We ran r²SCAN on InBP2 (space group R3m) and found that its cell volume per atom is 18.3 A^3/atom.
When MgHgZn6S8 (space group P3m1, trigonal) is calculated with PET-MAD-S 1.6 (machine-learned potential), the cell volume per atom is 20.7 A^3/atom.
When zinc-blende AlP is calculated with r2SCAN+D3(BJ), the cell volume per atom is 20.3 A^3/atom.
We ran revPBE on MgZnF4 (space group Cmmm) (-0.75% biaxial strain in the (001) plane) and found that its cell volume per atom is 12.1 A^3/atom.
We ran PET-OMAD-S+D3(BJ) (machine-learned potential) on WMoS3Se (space group P3m1) (-1.5% biaxial strain in the (0001) plane) and found that its cell volume per atom is 16.5 A^3/atom.
We ran PET-OMat-S (machine-learned potential) on Li2CuClBr2 (space group P3m1, trigonal) and found that its cell volume per atom is 19.5 A^3/atom.
When InGa2ScN4 (space group P-42m) is calculated with PBE, the cell volume per atom is 13.4 A^3/atom.
When Ca2ZrNbO6 (space group I4/m) is calculated with PBE, the cell volume per atom is 13.0 A^3/atom.
We ran PBEsol on Hg4TeSe2S (space group P-42m) (remark: doubtful) and found that its cell volume per atom is 29.5 A^3/atom.
When Sn3GeTe8 (space group P2/m, monoclinic) is calculated with PBE+D3, the cell volume per atom is 30.4 A^3/atom.
We ran PBE on W2Mo3N5 (space group P-6m2, hexagonal) and found that its cell volume per atom is 10.3 A^3/atom.
We ran SevenNet-0 (machine-learned potential) on PdNi (space group R-3m, rhombohedral) ((0001)-plane biaxial strain: -0.75%) and found that its cell volume per atom is 13.3 A^3/atom.
When PbGe7 (space group P3m1) is calculated with vdW-DF2, the cell volume per atom is 29.5 A^3/atom.
When Mn9InGa2 (space group P-62m, hexagonal) ((0001)-plane biaxial strain: +2%) is calculated with PBEsol (remark: doubtful), the cell volume per atom is 12.1 A^3/atom.
We ran PBEsol on zinc-blende SiGe (space group F-43m, cubic) ((110)-plane biaxial strain: +1.6%) and found that its cell volume per atom is 21.8 A^3/atom.
We ran PBE+D3(BJ) on WSSe (space group P-6m2, hexagonal) and found that its cell volume per atom is 18.6 A^3/atom.
When Sn3C2Ge (space group Imm2) is calculated with PBEsol, the cell volume per atom is 19.3 A^3/atom.
When Ga5Al5C6As2 (space group P3m1, trigonal) ((0001)-plane biaxial strain: +0.5%) is calculated with PBEsol, the cell volume per atom is 14.3 A^3/atom.
When Hf3ZrS6Se2 (space group Cm, monoclinic) ((100)-plane biaxial strain: -2.4%) is calculated with PBE+D3(BJ), the cell volume per atom is 21.4 A^3/atom.
We ran revPBE on Pt2Co2GeSi3 (space group Pm, monoclinic) and found that its cell volume per atom is 14.2 A^3/atom.
We ran MACE-MPA-0 (machine-learned potential) on LaLuO3 (space group P21/m) (+2% biaxial strain in the (001) plane) and found that its cell volume per atom is 14.8 A^3/atom.
We ran PBE on SiO2 (space group P6222) (+3% biaxial strain in the (0001) plane) and found that its cell volume per atom is 14.3 A^3/atom. Experimentally, unstrained SiO2 (P6222) has a volume of 13.23 Å³/atom (diffraction).
We ran LDA on TaMoS3Se (space group P3m1, trigonal) (ε_[1-100] = +1%, uniaxial) and found that its cell volume per atom is 18.3 A^3/atom.
We ran PET-OMat-S (machine-learned potential) on Ba2TiSnO6 (space group Fm-3m, cubic) (2 GPa) and found that its cell volume per atom is 13.7 A^3/atom.
When TiZr2O6 (space group Immm, orthorhombic) (7.5 GPa) is calculated with LDA, the cell volume per atom is 9.8 A^3/atom.
We ran LDA on wurtzite InN ((0001)-plane biaxial strain: -0.8%) and found that its cell volume per atom is 14.8 A^3/atom. Experimentally, unstrained InN (P63mc) has a volume of 15.39 Å³/atom (diffraction).
We ran PET-MAD-S 1.6 (machine-learned potential) on Hf2Zr3TiN6 (space group Cm, monoclinic) ((001)-plane biaxial strain: +0.5%) and found that its cell volume per atom is 11.7 A^3/atom.
When MgZnO2 (space group R-3m) (-1% biaxial strain in the (0001) plane) is calculated with PBE+D3(BJ), the cell volume per atom is 9.5 A^3/atom.
We ran BLYP on AuAlC2O6 (space group R-3) and found that its cell volume per atom is 11.4 A^3/atom.
We ran PBE+D3(BJ) on cubic RuSe2 and found that its cell volume per atom is 17.4 A^3/atom. When RuSe2 (Pa-3) is measured, the volume is 17.41 Å³/atom (diffraction).
We ran PBEsol on RbAgCuBr4 (space group P4_2/mmc, tetragonal) ((100)-plane biaxial strain: +2%) and found that its cell volume per atom is 35.2 A^3/atom.
We ran PBE on NdS (space group Fm-3m, cubic) (ε_[001] = -1.2%, uniaxial) and found that its cell volume per atom is 23.9 A^3/atom. When unstrained NdS (Fm-3m) is measured, the volume is 23.16 Å³/atom (diffraction).